Calculated properties

When the (001) surface of YSc2N3 (Cmcm) (7.0 Å film) is calculated with PBE, the ionization energy is 3.3 eV.
We ran PBE on the (100) surface of Pt2Si (I4/mmm) (7.9 Å film) and found that its vacuum work function is 5.2 eV. In experiments on Pt2Si (I4/mmm), the work function is 5.17 eV (photoemission in ultrahigh vacuum).